Calculated properties

Crystal; Symmetry; System; Theory; Remark; Result; experiment
Mg4CdSe5; I-4; temperature: 300; Boltzmann equation in r2SCAN+rVV10; -; "average lattice thermal conductivity at room temperature from the Boltzmann transport equation with r2SCAN 7.20 W/(m K); minimum principal component of κph(300 K) from the BTE at the r²SCAN level 6.47 W/(m K); anisotropy factor κ_lat(max)/κ_lat(min) at room temperature from the BTE with the r2SCAN meta-GGA 1.17; ⟨Γ/ω⟩ (phonon BTE, r2SCAN, 300 K) 0.84 %; off-diagonal share of the lattice thermal conductivity at room temperature from r2SCAN Boltzmann transport 1.33 %"; -
ZnO; F-43m; -; r2SCAN+rVV10; -; "hydrostatic piezoelectric coefficient dh 0.0 pC/N; max. piezoelectric shear coefficient d_shear 14.2 pC/N; maximum thickness-shear mode (TSM) coupling k² 13.9 %"; -
calcium molybdenum oxide (Ca3MoO6); P21/c, No. 14; -; r2SCAN meta-GGA; -; calculated electronic band gap 2.78 eV; -
defect chalcopyrite zinc thiogallate; I-4, No. 82; -; the Bethe-Salpeter equation for an X-ray absorption spectrum (on r2SCAN's bands); -; BSE absorption cross-section at the first S K-edge peak 0.30 Mb; -
Rh4Zn3Sn; P4/mmm; -; the Boltzmann equation for a metal (on r2SCAN's electron-phonon coupling, with PBEsol's spin-orbit correction); -; "r2SCAN electron mean free path at room temperature, including any spin-orbit correction 33.8 nm; phonon contribution to the electrical resistivity at room temperature 4.06 μΩ cm; line resistivity at 8 nm linewidth and 300 K (square cross-section, r2SCAN with any spin-orbit coupling correction) 19.5 μΩ cm; Drude relaxation time at room temperature (r2SCAN, with any spin-orbit correction) 39.2 fs; maximum-to-minimum directional resistivity ratio from r2SCAN with any spin-orbit coupling correction 1.02; minimum over directions of the phonon-limited resistivity ρ at room temperature (r2SCAN, with SOC correction if any) 4.03 μΩ cm"; -
copper oxide (Cu4O3); I41/amd, No. 141; -; r2SCAN+U; -; "maximum atomic magnetic moment μ_max 0.64 μ_B; magnetization 0.00 T; energy advantage of parallel spin alignment over the best alternative arrangement -18 meV per magnetic atom"; ordered moment 0.46 μB (for Cu, on Cu²⁺, the only magnetic site, by neutron diffraction, on a natural single crystal)
strontium magnesium chloride (SrMgCl4); I41/a, No. 88; -; r2SCAN meta-GGA; -; "lattice contribution to the thermal conductivity along a at room temperature (Boltzmann transport, r2SCAN functional) 1.25 W/(m K); b-axis lattice thermal conductivity at room temperature from the Boltzmann transport equation with r2SCAN 1.25 W/(m K); lattice thermal conductivity κL in the c direction at room temperature from the phonon BTE with the r2SCAN functional 1.13 W/(m K); Λ50 at room temperature (phonon BTE, r2SCAN) 10.4 nm; average lattice thermal conductivity κL at room temperature without isotope scattering (Boltzmann transport equation, r2SCAN) 1.22 W/(m K); τ_4ph⁻¹/τ_tot⁻¹ for heat-carrying modes (r2SCAN-BTE, T = 300 K) 12.0 %"; -
Mg2(BO3)F; Pnma; -; DFT (PBEsol); -; K0 125 GPa; -
D022 HfGa3; -; -; r2SCAN meta-GGA; -; "shear modulus of elasticity 83 GPa; Young's modulus 200 GPa"; -
CoPSe (cobalt phosphoselenide); Pbca, No. 61; -; r2SCAN+rVV10; -; volume 14.6 Å³ per atom; -
Rb2MgSiTe4; I-42m, No. 121; -; AMSET without the carriers' screening of phonons (r2SCAN's bands fitted to HSE06's, with spin-orbit coupling); -; "μh (AMSET, 900 K) 2 cm²/Vs; AMSET power factor S²σ at optimal hole doping at 900 K 3.3 μW/(cm K²); thermoelectric power from AMSET for 10¹⁹ holes/cm³ at 900 K 478 μV K⁻¹; p-type zT_max at 900 K for an assumed κ_lat 0.27; AMSET-calculated p-type mobility at 900 K along the axis with the second-highest mobility 2 cm²/Vs; polar optical phonon scattering rate of holes in the pure crystal at 900 K 511.6 per ps"; -
barium nickel fluoride (BaNi2F6); Pnma, No. 62; (201)-oriented surface; r2SCAN+U; -; ionization energy 6.73 eV; -
Sc2AlN; C2/c; (20-1) surface; r2SCAN meta-GGA; -; specific surface energy 1.66 J/m^2; -
silver zinc manganese oxide (Ag2ZnMnO4); P2/m, No. 10; -; r2SCAN+U; -; "density 6.90 g/cm3; decomposition energy ΔEd (compound minus competing phases) -20 meV atom⁻¹"; -
Mo2As3P; Cm, No. 8; gap: HSE06, wavelength: 365, period: 100, width: 30, height: 200; Meep, on r2SCAN; a lower bound; WGP extinction ratio at λ = 365 nm 66.5 dB; -
GeAs2Se4; R-3m; -; Meep, on r2SCAN with the gap of HSE06; -; "polarization extinction ratio (PER) of the wire grid at 193 nm 6.8 dB; pass-axis transmittance of the wire grid at 193 nm 22 %"; -
SrFeTeO6; C2, No. 5; -; Boltzmann equation in r2SCAN; -; "off-diagonal share of the lattice thermal conductivity at room temperature from r2SCAN Boltzmann transport 3.22 %; ⟨Γ/ω⟩ (phonon BTE, r2SCAN, 300 K) 1.65 %"; -
thortveitite-type Mg2As2O7; C2/m; -; r2SCAN meta-GGA; -; ΔEf -2.05 eV per atom; -
zirconium niobium carbide (Zr4NbC5); I4/mmm, No. 139; -; r2SCAN meta-GGA; -; minimum over directions of the phonon-limited resistivity ρ at room temperature (r2SCAN, with SOC correction if any) 22.16 μΩ cm; -
yttrium copper silicide (YCuSi2); Cmcm, No. 63; start: PBEsol; G0W0@PBEsol; -; "excited-electron lifetime at 2 eV from one-shot GW on top of PBEsol 12.8 fs; electron λ_inel (2 eV, G₀W₀ on PBEsol) 7.2 nm; inelastic lifetime τ of 2 eV holes from PBEsol-based G0W0 14.5 fs; PBEsol+G₀W₀ inelastic mean free path (IMFP) of 2 eV holes 7.11 nm; electron λ_inel (5 eV, G₀W₀ on PBEsol) 1.2 nm"; -
intermetallic Na2Sn2Bi; Cmmm, No. 65; -; r2SCAN+rVV10; -; "shear modulus of elasticity 11 GPa; Young's modulus 30 GPa"; -
intermetallic HfAg3(100) surface; Pmmn, No. 59; -; r2SCAN meta-GGA; -; specific surface energy 1.41 J/m^2; -
ScAlCO; P63mc, No. 186; -; r2SCAN, quasi-harmonic to first order; -; "mean linear thermal expansion coefficient at room temperature from r2SCAN 6.3 ppm/K; average linear thermal expansion coefficient from 300 to 1000 K calculated with r2SCAN 8.0 ppm/K; r2SCAN-calculated mean Grüneisen constant at room temperature 1.36; isochoric temperature derivative of pressure at room temperature from r2SCAN 3.43 MPa/K"; -
Sc3SbSe2; P-3m1, No. 164; -; r2SCAN meta-GGA; -; net spin moment 0.00 μB/atom; -
sodium bismuth iron oxide (NaBi2FeO6); R3, No. 146; (10-17)-oriented surface; r2SCAN+U; -; specific surface energy 0.69 J/m^2; -
titanium tin oxide (TiSn4O10); P-1, No. 2; (112)-oriented surface; r2SCAN meta-GGA; -; ionization energy 7.61 eV; -
zirconium selenide (Zr2Se); Pnnm, No. 58; -; r2SCAN meta-GGA; -; ΔEf -1.06 eV per atom; -
Ni7SbAs2; I4/mmm, No. 139; -; r2SCAN meta-GGA; -; volume 12.9 Å³ per atom; -
intermetallic MgAu3; P63/mmc, No. 194; -; r2SCAN meta-GGA; -; "density 14.76 g/cm3; decomposition energy ΔEd (compound minus competing phases) 6 meV atom⁻¹; energy of cohesion 3.40 eV per atom; electronic DOS g(EF) 0.26 per eV per atom"; -
Mg6Se5S; C2/m; -; AMSET without the carriers' screening of phonons (r2SCAN's bands fitted to HSE06's, with spin-orbit coupling); -; "relative contribution of polar optical phonons to electron scattering in the pure crystal at 900 K 99 %; thermoelectric power factor (PF) anisotropy ratio, best/worst axis, with electron doping optimised for the best axis (AMSET, T = 900 K) 1.1; AMSET power factor at 900 K and optimal electron doping along the most favourable axis 10.3 μW/(cm K²); electrical conductivity σ calculated with AMSET for 10¹⁹ cm⁻³ electron doping at 900 K 24 S/cm; μn from AMSET at 900 K and 10¹⁹ electrons/cm³ 15 cm²/Vs"; -
zirconium palladium nitride (Zr4Pd2N); Fd-3m, No. 227; -; r2SCAN meta-GGA; -; "shear modulus of elasticity 62 GPa; Young's modulus 165 GPa"; -
intermetallic Ti6Co7Al16; Fm-3m, No. 225; -; r2SCAN meta-GGA; -; ΔEf -0.49 eV per atom; -